Computed values

DFT (PBEsol) run on Ga₄In₂Se₃S₃, nanosheet, +1.5% uniaxial strain along the shortest lattice vector (remark: doubtful) finished: valence band maximum below the vacuum level = 5.99 eV
DFT (r2SCAN) run on GaAg₆Sb (space group #25) (remark: doubtful: it includes the strain energy of another functional's geometry) finished: formation energy from the elements = 0.04 eV/atom
PBE+D3(BJ) run on ReNbS₃Se (space group #156) finished: DOS within ~0.2 eV of EF = 0.756 states/eV per atom
SevenNet-l3i5 (machine-learned potential) run on AlCo₂Ta (space group #123) (remark: doubtful: it relaxed to a cell whose proportions differ from the given one's by over 8%) finished: elastic stiffness constant C44 = 96.12 GPa, νH = 0.372, longitudinal wave velocity of the polycrystalline aggregate = 5.096 km s⁻¹, polycrystalline shear wave velocity = 2.300 km s⁻¹, ΘD (elastic) = 328.7 K
DFT (PBE) run on CaBaSb₄O₁₂ (space group #162) finished: formation energy from the elements = -1.64 eV/atom
MACE-MPA-0 (machine-learned potential) run on Y3TaO7 (space group C2221), +3% biaxial strain in the (001) plane finished: V/N = 14.3 Å³/atom [measured: unstrained Y3TaO7 (C2221): volume = 13.17 Å³/atom (diffraction)]
DFT (PBEsol) run on Zn2SeTe (space group R3m), -2.4% biaxial strain in the (0001) plane finished: V/N = 24.3 Å³/atom
DFT (PBE) run on CuGaSiO4 (space group Cc), -1.5% biaxial strain in the (001) plane finished: lowest Γ-point phonon frequency excluding acoustic modes (imaginary reported as negative) = 81.46 cm-1
DFT (PBE) run on beta-VLi₃O₄, under an applied pressure of 12 GPa (remark: doubtful) finished: harmonic average of the effective mass of holes over crystal directions = 1.924 m_0
PBEsol+D3(BJ) run on Zn₂CdMgS₄ (space group #6) finished: effective mass of electrons = 0.17 m_0
GW (G0W0@PBE) run on Zr₃HfO₈ (space group #115) finished: calculated lowest direct band-gap energy E_dir = 5.695 eV
CHGNet 0.3.0 (machine-learned potential) run on Ga₃P₂As (space group #156), +1.5% shear deformation between [112̄0] and [0001] finished: strain energy = 0.188 meV per atom, shear stress σs = 0.176 GPa
PBE+D4 run on CaS2 (space group I4/mmm) finished: calculated energy band gap = 1.11 eV
r2SCAN+rVV10 run on Nb₄AsP₃ (space group #1) (remark: doubtful: it includes the strain energy of another functional's geometry) finished: total-energy difference E − E(ordered C2) = -3.296 meV per atom
optB86b-vdW run on NbTaC₂ (space group #123) finished: elastic stiffness constant C13 = 132.1 GPa, elastic stiffness constant C33 = 700.5 GPa, elastic stiffness constant C44 = 169.6 GPa
WC run on Sn₂LaKO₆ (space group #123), under an applied pressure of 10 GPa finished: V/N = 12.6 Å³/atom
GFN1-xTB (tight binding) run on NiSi₂ (space group #225), +2.25% shear deformation between [001] and [110] (remark: without LO-TO splitting) finished: ω_max(Γ) = 197 cm-1
SevenNet-l3i5 (machine-learned potential) run on NiCoGe₄ (space group #166), [0001] axis strained uniaxially by +1% finished: V/N = 15.0 Å³/atom
DFT (PBE) run on NiVSi (space group #216) finished: V/N = 13.8 Å³/atom
PET-OMat-S (machine-learned potential) run on Al₅PSb₄ (space group #160) finished: K0 = 53 GPa
optB88-vdW run on CrPS₄ (space group #12) finished: calculated energy band gap = 0.51 eV [measured: optical gap = 1.4 eV (optical absorption edge)]
PW91 run on In₂GeSiO₇ (space group #8) finished: calculated lowest direct band-gap energy E_dir = 2.481 eV
GFN1-xTB (tight binding) run on B₂NP (space group #187), under an applied pressure of 2 GPa (remark: doubtful: it relaxed to a cell whose proportions differ from the given one's by over 8%) finished: V/N = 12.1 Å³/atom
PBE0@PBE run on Cd2MgSeTe2 (space group P3m1), -1% biaxial strain in the (0001) plane finished: calculated lowest direct band-gap energy E_dir = 1.849 eV
DFT (PBE) run on Al₂AsSb (space group #156) (remark: doubtful: the gap is so narrow that the bands may be inverted) finished: effective mass of electrons = 0.09 m_0
DFT (PBEsol) run on Cr₂WSi₆ (space group #21), biaxially strained by +2% in the (001) plane (remark: doubtful: the gap is so narrow that the bands may be crossed or inverted) finished: calculated energy band gap = 0.13 eV
RPBE run on NiRuCl₆, nanosheet, biaxial in-plane strain ε = +1% finished: valence band maximum below the vacuum level = 6.21 eV
MACE-MPA-0 (machine-learned potential) run on TaNb3C3 (space group R3m) finished: formation energy from the elements = -0.55 eV/atom
PBE+U run on CrPdAgF₆ (space group #163) finished: maximum spin magnetic moment on a single atom = 2.880 μB
SCAN run on SrLaFeTiO6 (space group F-43m), on the lattice of BaLaFeTiO6 finished: maximum spin magnetic moment on a single atom = 4.117 μB
MACE-MPA-0 (machine-learned potential) run on Cd₂MgO₃ (space group #164), biaxially strained by +1% in the (0001) plane finished: lowest Γ-point phonon frequency excluding acoustic modes (imaginary reported as negative) = 87.58 cm-1
DFT (PBEsol) run on InGaB₂N₄ (space group #123) finished: DOS within ~0.2 eV of EF = 0.091 states/eV per atom